Br₂ClSi (C2/m, #12), pressure: 1 GPa; r²SCAN+D3(BJ) (remark: without LO-TO splitting); maximum zone-center phonon frequency (no LO-TO splitting) 597 cm-1
Cl₆SnZr (R3̄, #148); DFT (r2SCAN) (remark: without LO-TO splitting); maximum zone-center phonon frequency (no LO-TO splitting) 324 cm-1
InKSi (P6̄m2, #187); DFT (PBEsol) (remark: without LO-TO splitting); maximum zone-center phonon frequency (no LO-TO splitting) 321 cm-1
D019 Fe₃Sn, +1% uniaxial deformation along [11̄00]; DFT (PBEsol) (remark: without LO-TO splitting); maximum zone-center phonon frequency (no LO-TO splitting) 270 cm-1
ordered Sn₀.₅Ge₁.₅C (P3m1, #156), biaxially strained by +0.8% in the (0001) plane; DFT (r2SCAN) (remark: without LO-TO splitting); maximum zone-center phonon frequency (no LO-TO splitting) 656 cm-1
AlAu₂LiZn (P3m1, #156); SevenNet-0 (machine-learned potential) (remark: without LO-TO splitting); maximum zone-center phonon frequency (no LO-TO splitting) 303 cm-1
ordered Mg₀.₅Cd₀.₅S (P4/mmm, #123); PET-OMAD-S (machine-learned potential) (remark: without LO-TO splitting); maximum zone-center phonon frequency (no LO-TO splitting) 276 cm-1
Ca₂O₃Zn (Immm, #71), same cell size and shape as Sr₂ZnO₃; BEEF-vdW (remark: without LO-TO splitting); maximum zone-center phonon frequency (no LO-TO splitting) 494 cm-1
LiZrSe2 (P-3m1), -1.5% uniaxial strain along [0001]; HSEsol (remark: without LO-TO splitting); maximum zone-center phonon frequency (no LO-TO splitting) 354 cm-1
NbO (niobium(II) oxide) (Pm3̄m, #221), +3% biaxial strain parallel to (110), zero out-of-plane strain; SevenNet-0 (machine-learned potential) (remark: without LO-TO splitting); maximum zone-center phonon frequency (no LO-TO splitting) 321 cm-1
ordered Ta₀.₅Nb₀.₅PtS₃Se (Cm, #8); r²SCAN+D3(BJ) (remark: without LO-TO splitting); maximum zone-center phonon frequency (no LO-TO splitting) 415 cm-1
Hg₆S₃Se₂Te (P3m1, #156); DFT (PBEsol) (remark: without LO-TO splitting); maximum zone-center phonon frequency (no LO-TO splitting) 265 cm-1
IrLu₂Ni₃ (R3̄m, #166), same cell size and shape as Sc₂IrNi₃; DFT (r2SCAN) (remark: without LO-TO splitting); maximum zone-center phonon frequency (no LO-TO splitting) 331 cm-1
AlTa₂Zn (I4/mmm, #139); DFT (PBEsol) (remark: without LO-TO splitting); maximum zone-center phonon frequency (no LO-TO splitting) 320 cm-1
chalcostibite copper antimony disulphide; DFT (PBEsol) (remark: without LO-TO splitting); maximum zone-center phonon frequency (no LO-TO splitting) 342 cm-1; vs measured: CuSbS2 (orthorhombic chalcostibite, Pnma): highest zone-centre phonon 332 cm⁻¹ (film, Raman spectroscopy)
MgTe (F-43m), -0.8% biaxial strain in the (001) plane; DFT (r2SCAN) (remark: without LO-TO splitting); maximum zone-center phonon frequency (no LO-TO splitting) 243 cm-1; vs measured: unstrained MgTe (phase not stated): zone-centre TO phonon 235 cm⁻¹ (300 K, Raman spectroscopy)
OsP₄Si₄ (P1, #1), +3% uniaxial deformation along [010]; DFT (r2SCAN) (remark: without LO-TO splitting); maximum zone-center phonon frequency (no LO-TO splitting) 515 cm-1
CaMgSb (I4/mmm, #139); DFT (PBEsol) (remark: without LO-TO splitting); maximum zone-center phonon frequency (no LO-TO splitting) 245 cm-1
P₂STe₂ (R3̄m, #166); r²SCAN+D3(BJ) (remark: without LO-TO splitting); maximum zone-center phonon frequency (no LO-TO splitting) 343 cm-1
BeBr₂ (beryllium dibromide) (Ibam, #72); r²SCAN+D3(BJ) (remark: without LO-TO splitting); maximum zone-center phonon frequency (no LO-TO splitting) 598 cm-1; vs measured: highest zone-centre phonon 585 cm⁻¹ (powder, Raman spectroscopy)
Ba₂HfSe₄ (I4/mmm, #139), biaxially strained by +1% in the (001) plane; PET-OMAD-S+D3(BJ) (machine-learned potential) (remark: without LO-TO splitting); maximum zone-center phonon frequency (no LO-TO splitting) 244 cm-1
Ca₂Ge₂NiRu (P4̄m2, #115); HISS (remark: without LO-TO splitting); maximum zone-center phonon frequency (no LO-TO splitting) 269 cm-1
Al₂SiTe (I4̄2d, #122), under +0.75% shear between [001] and [100]; PBE0 (remark: without LO-TO splitting); maximum zone-center phonon frequency (no LO-TO splitting) 477 cm-1
LuAlO₃ (lutetium orthoaluminate) (Imma, #74); DFT (PBEsol) (remark: without LO-TO splitting); maximum zone-center phonon frequency (no LO-TO splitting) 754 cm-1